| formula | space group | system | method | remark | result | observed |
|---|---|---|---|---|---|---|
| Al6P2As3Sb | Pmm2 | - | PBEsol+D3(BJ) | - | theoretical lowest direct bandgap 0.590 eV | - |
| YAgS2 | Pmm2 | on the lattice of YAgSe2 | r²SCAN | - | theoretical lowest direct bandgap 1.153 eV | - |
| CdAlBiTe | R3m | - | HSE | - | theoretical lowest direct bandgap 0.579 eV | - |
| RbHgScF6 | P312 | -1.2% uniaxial strain along [11-20] | GGA-PBEsol | - | theoretical lowest direct bandgap 3.399 eV | - |
| ZnSiSe3 | R-3 | - | HSE | - | theoretical lowest direct bandgap 1.839 eV; harmonic average of the effective mass of holes over crystal directions 0.362 m_0; Voigt–Reuss–Hill shear modulus 15.27 GPa; VRH-averaged elastic modulus E 38.89 GPa; elastic modulus C11 149.2 GPa; elastic modulus C12 56.45 GPa | - |
| Ba2Mg2SeS3 | Pmm2 | +2% uniaxial strain along [001] | DD-r²SCANH | - | theoretical lowest direct bandgap 3.737 eV | - |
| TiMnRhPb | F-43m | - | HISS | doubtful | theoretical lowest direct bandgap 1.669 eV | - |
| Cd4SSe3 | Pmn21 | at 3 GPa | HSE | - | theoretical lowest direct bandgap 1.812 eV | - |
| Cd2Hg2ZnS5 | R3m | +1.5% biaxial strain in the (0001) plane, other dimensions held | HSE | - | theoretical lowest direct bandgap 1.122 eV; E(ε) − E(0) 4.604 meV atom⁻¹; direction-averaged in-plane stress σ_ip (positive for tension) 1.946 GPa | - |
| NaAlSe2 | I-42d | - | HSE | - | theoretical lowest direct bandgap 3.680 eV | - |
| SiGe | R-3m | -0.75% biaxial strain in the (0001) plane | B1WC | - | theoretical lowest direct bandgap 1.380 eV | - |
| MgCdGe2As4 | I-4 | +2% uniaxial strain along [100] | HSE | - | theoretical lowest direct bandgap 0.951 eV; E(ε) − E(0) 1.896 meV atom⁻¹; uniaxial stress (tension positive) 1.239 GPa | - |
| Na2CsNbO4 | I-42m | -2% biaxial strain in the (001) plane | LDA | - | theoretical lowest direct bandgap 3.933 eV | - |
| CaTa2O6 | P4/mmm | on the lattice of SrTa2O6 | HSEsol | - | theoretical lowest direct bandgap 4.075 eV | - |
| Ag2ZnSiO4 | Pc | -1.5% biaxial strain in the (001) plane | r²SCAN+SOC | - | theoretical lowest direct bandgap 1.093 eV | - |
| Rb2AuCl | Fm-3m | on the lattice of Cs2AuCl | HSE | - | theoretical lowest direct bandgap 3.824 eV | - |
| Ag4OBrI | I4mm | on the lattice of Na4OBrI | HSE | - | theoretical lowest direct bandgap 2.374 eV | - |
| SiS2 | Ibam | at 6 GPa | DD-RSH-CAM | - | theoretical lowest direct bandgap 4.489 eV | - |
| CsLaSe2O8 | P-3m1 | on the lattice of CsLaS2O8 | HSE | - | theoretical lowest direct bandgap 6.328 eV | - |
| YSc2Ga3N6 | P-3m1 | on the lattice of YSc2Al3N6 | rMS-RPBEl | - | theoretical lowest direct bandgap 0.909 eV | - |
| K2CdSnS4 | I-42m | at 1.5 GPa | PBEsol+D3(BJ) | - | theoretical lowest direct bandgap 2.206 eV | - |
| KLiBe2As2 | P-3m1 | on the lattice of KLiBe2P2 | r²SCAN | - | theoretical lowest direct bandgap 1.832 eV | - |
| CaSiO2S | P4mm | - | HSE | - | theoretical lowest direct bandgap 2.596 eV | - |
| InGa3P3As | Amm2 | -0.5% uniaxial strain along [001] | B1WC | - | theoretical lowest direct bandgap 1.810 eV | - |
| MgSO4 | Pmn21 | - | HSE | - | theoretical lowest direct bandgap 7.976 eV | - |
| GeSi4C4Sn | I-4 | +1.5% uniaxial strain along [001] | HSE | - | theoretical lowest direct bandgap 1.784 eV | - |
| SnHgZn3S3Te2 | Cm | - | r²SCAN+rVV10 | - | theoretical lowest direct bandgap 1.246 eV | - |
| BeZn4SeTe4 | R3m | - | AM05 | - | theoretical lowest direct bandgap 0.890 eV | - |
| ZnHgSi2O6 | R3 | - | HSE12+SOC | - | theoretical lowest direct bandgap 4.306 eV; harmonic average of the effective mass of holes over crystal directions 1.660 m_0 | - |
| cubic antiperovskite Ca3GeO | - | +0.75% uniaxial strain along [001] | SCAN0 | - | theoretical lowest direct bandgap 1.330 eV; E(ε) − E(0) 0.413 meV atom⁻¹; uniaxial stress (tension positive) 0.886 GPa | unstrained Ca3GeO (Imma): band gap = 0.8 eV (powder, diffuse reflectance) |
| Li2TeIBr5 | Cm | - | rVV10 | - | theoretical lowest direct bandgap 1.796 eV | - |
| Sr3CaH8 | I4/mmm | - | HSE12s | - | theoretical lowest direct bandgap 1.628 eV; harmonic average of the effective mass of holes over crystal directions 0.346 m_0; Voigt–Reuss–Hill shear modulus 28.27 GPa; VRH-averaged elastic modulus E 68.36 GPa; elastic modulus C11 80.68 GPa; elastic modulus C12 18.62 GPa | - |